DFT results

Cr5NiPt2N2 (space group I4/mmm) was studied in PET-OMat-S (machine-learned potential), where its energy of formation equals -0.33 eV/atom.
Cs4BeSb2 (space group R-3m) was studied in PET-OMat-S+D3(BJ) (machine-learned potential), where its energy of formation equals -0.32 eV/atom.
Within r²SCAN, ScIr3C (space group Pm-3m) is found to have an energy of formation of -0.29 eV/atom.
BaRhO2 (space group Cmcm) was studied in mBEEF (remark: doubtful: it includes the strain energy of another functional's geometry), where its energy of formation equals -1.94 eV/atom.
Within HSE06, Ti2TaN3 (space group Immm) is found to have an energy of formation of -1.56 eV/atom.
yttrium tantalate (space group C2/m) was studied in SOGGA11 (remark: doubtful: it includes the strain energy of another functional's geometry), where its energy of formation equals -2.98 eV/atom. In experiments on YTaO4 (M' monoclinic, P2/c), the formation enthalpy is -2067 kJ/mol, or -3.571 eV/atom (powder, 298 K, oxide melt solution calorimetry with literature oxide enthalpies).
Within RPA@r2SCAN, LiZrRhSi (space group F-43m) is found to have an energy of formation of -0.78 eV/atom.
Within PBEsol, KNa2MgH5 (space group Immm) is found to have an energy of formation of -0.24 eV/atom.